Calculated properties

crystal	space group	functional	average volume per atom [Å³/atom]	observed
Ag2GeS3	Cmc21, #36	r2SCAN	22	volume 22.06 Å³/atom (diffraction)
A15 PbNb3	Pm-3n, #223	MS2	19	volume 18.96 Å³/atom (diffraction)
Nd3Te4	I-43d	rVV10	32	volume 29.95 Å³/atom (diffraction)
CrB-type ScSi	-	LAK	18	-
Zn2CaP2	P-3m1, #164	vdW-DF-cx	19	volume 19.31 Å³/atom (diffraction)
YbVO4	I41/amd	r2SCAN+D4	13	volume 12.87 Å³/atom (diffraction)
WBi2O6	Pca21, #29	r2SCAN+D4	14	volume 13.53 Å³/atom (296 K, diffraction)
Au2Nb	P6/mmm, #191	vdW-DF3-opt2	17	volume 16.89 Å³/atom (diffraction)
rock-salt CaSe	-	rVV10	26	-
K2S	Fm-3m, #225	PBEsol	33	volume 33.65 Å³/atom (diffraction)
C15 Rh2La	-	r2SCAN+D3	18	volume 18.63 Å³/atom (diffraction)
ErSi	Cmcm, #63	BEEF-vdW	21	volume 20.52 Å³/atom (diffraction)
K2Si2O5	Cc, #9	HSEsol	15	volume 15.15 Å³/atom (150 K, diffraction)
chalcopyrite InCuSe2	I-42d, #122	revTPSS	25	volume 24.24 Å³/atom (diffraction)
α-PbCsCl3	-	LAK	37	volume 35.22 Å³/atom (diffraction)
fluorite-type LaH2	Fm-3m, #225	rVV10	15	volume 15.09 Å³/atom (diffraction)